| Compound | Symmetry | System | Theory | Remark | Result | lab value |
|---|---|---|---|---|---|---|
| triclinic Be8PbSn7As12P4(-121) surface | P1 | - | r2SCAN meta-GGA | may be polar | surface energy σ 0.9 J/m² | - |
| tetragonal Zr4PtGa | I422 | - | r2SCAN meta-GGA | - | ΔEf -0.7 eV atom⁻¹ | - |
| monoclinic Ag8PdGa7O16 | C2/m | - | r2SCAN meta-GGA | - | average volume per atom 12 Å^3/atom | - |
| Ta4Nb2C5 | C2/m | dilute Ba solute | r2SCAN meta-GGA | - | enthalpy of dissolution per Ba atom 6.05 eV; Ba solution enthalpy at saturation 6.05 eV; volume change per Ba solute atom 13.7 Å^3 | - |
| SrTe3O8 | P42/m | - | r2SCAN meta-GGA | - | bulk modulus B0 97 GPa | - |
| spinel ZnSc2Se4 | - | - | r²SCAN+rVV10 | - | shear modulus μ 30 GPa; Young modulus 78 GPa | - |
| tetragonal TbPd5Sn | P4/mmm | - | r2SCAN meta-GGA | - | lowest antisite pair formation energy 2.11 eV | - |
| rhombohedral K4CdAs2 | R-3m | - | HSE06 hybrid DFT | - | theoretical smallest valence-to-conduction band separation at the same k-point 1.33 eV | - |
| GeNb2Te4 | P21/c | - | r²SCAN+D4 | - | shear modulus μ 24 GPa; Young modulus 59 GPa | - |
| tetragonal AgZnGaS3 | I-42d | - | r²SCAN+rVV10 | - | mass density 4.57 g/cm³; energy relative to the most stable decomposition products 17 meV per atom; E_coh 3.57 eV atom⁻¹ | - |
| tetragonal V3Mn2Ru(110) surface | P4/mmm | - | r2SCAN meta-GGA | - | surface energy σ 2.4 J/m² | - |
| orthorhombic NbW2Mo | Immm | - | r2SCAN meta-GGA | - | bulk modulus B0 271 GPa | - |
| Bi3VO7 | P-1 | (01-2) surface | r2SCAN meta-GGA | - | surface energy σ 0.5 J/m² | - |
| pavonite (AgBi3S5) | - | - | r²SCAN+rVV10 | - | magnetic moment 0.0 Bohr magnetons per atom | - |
| orthorhombic LaCrO3(121) surface | - | - | r2SCAN meta-GGA | - | surface energy σ 1.5 J/m² | - |
| alpha-AgGaO2 | R-3m | - | HSE06 hybrid DFT | - | theoretical Eg 2.0 eV | optical gap = 2.4 eV (powder, optical onset) |
| orthorhombic Ni5Rh3 | Cmmm | - | r2SCAN meta-GGA | - | bulk modulus B0 228 GPa | - |
| triclinic In2O(PO4) | P-1 | - | r2SCAN meta-GGA | - | ΔEf -2.1 eV atom⁻¹ | - |
| orthorhombic TmMg7(010) surface | Cmcm | - | RPBE | - | H adsorption energy (RPBE) -0.08 eV | - |
| cubic HfO2 | Fm-3m | - | HSE06 hybrid DFT | - | theoretical smallest valence-to-conduction band separation at the same k-point 5.41 eV; theoretical electronic band gap Eg with SOC included 5.42 eV | HfO2 (monoclinic, P21/c): smallest direct gap = 5.61 eV (powder, 300 K, diffuse reflectance); HfO2 (phase not stated): band gap = 5.65 eV (300 K) |
| tetragonal BaCuSeF | P4/nmm | - | r2SCAN meta-GGA | - | shear modulus μ 22 GPa; Young modulus 58 GPa | - |
| ZrRu2 | P63/mmc | (11-21) surface | r2SCAN meta-GGA | - | surface energy σ 2.6 J/m² | - |
| monoclinic Sn2Te5(20-3) surface | C2/m | - | r2SCAN meta-GGA | - | surface energy σ 0.2 J/m² | - |
| trigonal Mg5O4(OH)2 | P-3m1 | - | r²SCAN+rVV10 | - | ΔEf -2.6 eV atom⁻¹ | - |
| tetragonal Al16C8TeS7 | I-4 | - | r²SCANh | - | ΔEf -0.7 eV atom⁻¹ | - |
| trigonal LuAl3SiC4 | P3m1 | - | HSE06 hybrid DFT | - | magnetic moment 0.0 Bohr magnetons per atom | - |
| cubic MgCu4In(211) surface | F-43m | - | r2SCAN meta-GGA | - | surface energy σ 1.4 J/m² | - |
| monoclinic Pd8Au2Te(001) surface | C2/m | - | r2SCAN meta-GGA | - | surface energy σ 1.2 J/m² | - |
| tetragonal CdGa2SnAs4 | I-42m | - | r2SCAN meta-GGA | - | magnetic moment 0.0 Bohr magnetons per atom | - |
| 6R-CaSi2(10-14) surface | R-3m | - | r²SCAN+rVV10 | - | surface energy σ 1.0 J/m² | - |
| orthorhombic YMoO3 | Pnma | - | r2SCAN meta-GGA | - | lowest zone-center optical phonon frequency 58 cm-1 | - |
| cubic TiNbRu2 | Fm-3m | - | r²SCAN+rVV10 | - | bulk modulus B0 246 GPa | - |